Calculated properties

Calculations on iron germanium telluride (Fe3GeTe2) [P63/mmc] with r2SCAN (remark: the magnetic order is undecided) yield a largest atomic magnetic moment of 2.80 μB, a J_s of 0.68 T, an absolute spin polarisation at the Fermi level of 28 % and a lowest energy among non-FM spin configurations, referenced to FM of 4 meV per magnetic atom. Measurements on it find an ordered moment of 1.625 μB (for Fe, saturation moment per Fe at 0 K) and a saturation moment per atom of 0.7391 μB (2 K, vibrating-sample magnetometry). Calculations on V5Se8 [C2/m] with revTPSS (remark: the magnetic order is undecided) yield a largest atomic magnetic moment of 1.67 μB, a J_s of 0.10 T, an absolute spin polarisation at the Fermi level of 21 % and a lowest energy among non-FM spin configurations, referenced to FM of -27 meV per magnetic atom. With r2SCAN, we obtain for hcp nickel [P63/mmc] a largest atomic magnetic moment of 0.79 μB, a J_s of 0.80 T, an absolute spin polarisation at the Fermi level of 81 % and a lowest energy among non-FM spin configurations, referenced to FM of 39 meV per magnetic atom. Measurements on Ni (Fm-3m) find an ordered moment of 0.62 μB (for Ni, neutron scattering) and a saturation magnetisation of 0.641 T. With r2SCAN, we obtain for Tb2FeCo3 [R-3m] (remark: 4f moments left out) a largest atomic magnetic moment of 2.64 μB, a J_s of 0.62 T, an absolute spin polarisation at the Fermi level of 57 % and a lowest energy among non-FM spin configurations, referenced to FM of 51 meV per magnetic atom. Calculations on Ir5FeSc2B2 [P4/mbm] with r2SCAN yield a largest atomic magnetic moment of 3.40 μB, a J_s of 0.40 T, an absolute spin polarisation at the Fermi level of 29 % and a lowest energy among non-FM spin configurations, referenced to FM of 11 meV per magnetic atom. With r²SCAN+rVV10, we obtain for Pt2MnSe6 [C2/m] a largest atomic magnetic moment of 3.27 μB, a J_s of 0.00 T and a lowest energy among non-FM spin configurations, referenced to FM of -3 meV per magnetic atom. With HSE06, we obtain for SnMnCdO4 [Imma] a largest atomic magnetic moment of 4.24 μB, a J_s of 0.00 T and a lowest energy among non-FM spin configurations, referenced to FM of -11 meV per magnetic atom. Calculations on V2ScO6 [Cm] with r²SCAN+U (remark: the magnetic order is undecided) yield a largest atomic magnetic moment of 0.69 μB, a J_s of 0.10 T and a lowest energy among non-FM spin configurations, referenced to FM of 0.0 meV per magnetic atom. Calculations on Gd2Ru3Al [R-3m] with r2SCAN yield a largest atomic magnetic moment of 7.25 μB, a J_s of 1.30 T and an absolute spin polarisation at the Fermi level of 10 %. With PBEsol, we obtain for WTb16P15 [Im-3m] (remark: 4f moments left out) a largest atomic magnetic moment of 2.06 μB, a J_s of 0.00 T, an absolute spin polarisation at the Fermi level of 0.00 % and a lowest energy among non-FM spin configurations, referenced to FM of -33 meV per magnetic atom. With r²SCAN+rVV10, we obtain for MoHf2O6 [P-1] a largest atomic magnetic moment of 1.09 μB, a J_s of 0.00 T and a lowest energy among non-FM spin configurations, referenced to FM of -2 meV per magnetic atom. With r2SCAN, we obtain for AlPd4Ni [Cmmm] a largest atomic magnetic moment of 0.89 μB, a J_s of 0.00 T, an absolute spin polarisation at the Fermi level of 0.00 % and a lowest energy among non-FM spin configurations, referenced to FM of -11 meV per magnetic atom. With r²SCAN+U, we obtain for VTi4LiO8 [C2/m] (remark: the magnetic order is undecided) a largest atomic magnetic moment of 2.13 μB, a J_s of 0.08 T and a lowest energy among non-FM spin configurations, referenced to FM of -84 meV per magnetic atom. With HSE06, we obtain for NiLa2O4 [P42/ncm] a largest atomic magnetic moment of 1.64 μB, a J_s of 0.00 T and a lowest energy among non-FM spin configurations, referenced to FM of -113 meV per magnetic atom. As measured, it has an ordered moment of 1.7 μB (for Ni, roughly). Calculations on Mn13Ge2 [P-1] with PBEsol (remark: the magnetic order is undecided) yield a largest atomic magnetic moment of 1.06 μB, a J_s of 0.03 T and an absolute spin polarisation at the Fermi level of 5 %. Calculations on Fe3MnZr2 [R-3m] with r2SCAN yield a largest atomic magnetic moment of 2.88 μB, a J_s of 0.91 T, an absolute spin polarisation at the Fermi level of 14 % and a lowest energy among non-FM spin configurations, referenced to FM of 88 meV per magnetic atom.